Computed values

Cu2ZnGeTe3Se (space group No. 38), ordering with Cm symmetry, 42% of pairs unlike / PBEsol / ΔHf: -0.2 eV/atom
CsRb3Gd4Te8 (cesium rubidium gadolinium telluride) (space group No. 166) / MACE-MPA-0 (machine-learned potential) (remark: without LO-TO splitting) / ω_max(Γ): 131 cm^-1
Co2Ag2CuIr (space group C2/m) / LDA / net magnetization: 0.7 μB/atom
ZrNb2WS8 (zirconium niobium tungsten sulfide) (space group No. 156) / r²SCAN+D3(BJ) / volume: 20 Å³ per atom
ordered Sn0.5Ge0.25Si0.25 (space group No. 166), (11-20) plane strained biaxially by -1.2% / PET-OMat-S (machine-learned potential) / volume: 29 Å³ per atom
titanite-type CaSi2O5 (space group No. 15) / PBEsol+D3 / volume: 10 Å³ per atom; vs experiment: volume 10.00 Å³/atom (diffraction)
B2 iron monosilicide, -1.5% uniaxial strain parallel to [001] / N12 / average DOS within approximately ±0.2 eV of the Fermi level: 0.384 states/eV per atom / strain energy: 3.244 meV/atom / uniaxial stress (tension positive): -6.200 GPa
CaPdCl6 (space group R-3m) / r²SCAN+D3(BJ) (remark: doubtful) / cell length a: 10.69 Å
Ti2ZrMoS8 (titanium zirconium molybdenum sulfide) (space group No. 10) / HSE06 / net magnetization: 0.2 μB/atom
Fe7Co2 intermetallic (space group No. 164) / PBEsol+SOC / average DOS within approximately ±0.2 eV of the Fermi level: 0.670 states/eV per atom / maximum site-projected spin moment: 2.538 μB / magnitude of the largest atomic orbital magnetic moment: 0.075 μB
Ru2Ni3Al3Si2 (ruthenium nickel aluminum silicide) (space group No. 38), (001) plane strained biaxially by +1% / PBEsol+DMFT / highest long-lived on-site d-electron moment in the paramagnetic (PM) phase: 0.045 μB / largest instantaneous d-shell moment m_inst: 1.377 μB / quasiparticle mass enhancement factor m*/mb: 1.127
Pt2Ge2TeSe (space group No. 4), +2% axial strain along [010] at fixed cross-section / GW (G₀W₀@HSE06) / theoretical band gap: 0.8 eV